Q: What does r2SCAN+D3(BJ)-ATM give for β-TaNO?
A: The ΔEf is -2.21 eV per atom.

Task: estimate the RPBE result for the (110) surface of CoPd2Ni (space group Pmm2) (10.6 Å film).
Answer: magnetic moment 0.83 μB/atom

Task: estimate the PBE result for a ferroelectric NbLiO3(11-20) slab (10.4 Å slab).
Answer: computed VBM–CBM gap 3.17 eV
Measurements on bulk NbLiO3 (trigonal, R3c) find a band gap of 4.0 eV.

Q: What does PBE+D3 give for a ZnCdMg2O4(11-20) slab (space group P3m1, no. 156) (5.0 Å slab) (remark: doubtful: it includes the strain energy of another functional's geometry)?
A: The surface energy σ is 1.45 J/m2.

Task: estimate the PBE result for the (010) surface of MgZn3O4 (space group Amm2) (11.9 Å film).
Answer: mean nearest-neighbour distance 1.928 angstrom, geometric slab thickness excluding atomic radii 10.90 angstrom and minimum nearest-neighbour distance 1.863 angstrom

Q: What does PBE give for an InCuSSe(11-20) slab (space group R3m, no. 160) (8.0 Å slab)?
A: The E_vac − E_CBM is 4.43 eV.

Task: estimate the PBEsol result for a B20 MnSi(001) slab (9.0 Å slab).
Answer: magnetic moment 0.76 μB/atom

Task: estimate the r2SCAN result for PdRbCsBrCl5 (space group Imm2, no. 44).
Answer: mean nearest-neighbor distance dNN(Br) 2.473 angstrom

Q: What does PBE give for NiCoFe2 (space group P4/mmm, no. 123) (remark: without LO-TO splitting)?
A: The highest optical phonon frequency at Γ is 249 cm-1.

Task: estimate the PBEsol result for SnCs2Cl6 (space group Fm-3m, no. 225).
Answer: computed lowest direct bandgap 2.255 eV
Measurements on it find an optical gap of 4.89 eV (powder, diffuse reflectance).

Task: estimate the LDA (VWN) result for a sheet of GeIn2Te4 (space group R-3m) (2 layers).
Answer: computed VBM–CBM gap 0.00 eV

Task: estimate the PBEsol result for zircon-type ScAsO4 (space group I41/amd).
Answer: ΔEf -2.33 eV per atom

Q: What does PBEsol give for a Zn_Al center (site 2 of 2) in AlNb (space group Cmmm, no. 65) (16.7% Zn substitution)?
A: The a-axis length is 3.981 angstrom, the lattice constant b is 12.82 angstrom, the unit-cell edge length c is 3.830 angstrom, the ⟨dNN⟩ (dopant site, 12-fold coordination) is 2.850 angstrom and the per-atom volume change ΔV/V0 is -0.833 %.

Task: estimate the PBEsol result for Be2CaCS (space group P3m1, no. 156) (remark: doubtful: it includes the strain energy of another functional's geometry).
Answer: ΔEf -0.56 eV per atom

Task: estimate the PBE result for a neutral C vacancy (6-fold site) in Al4C3 (space group C2/m) (under +1.2% of biaxial strain in the (11-20) plane, 28-atom cell).
Answer: computed E_gap (HOMO-LUMO) 0.000 eV

Q: What does PBE give for Zn4Li4As3P (space group P-43m, no. 215) (remark: doubtful)?
A: The static relative permittivity is 19.2.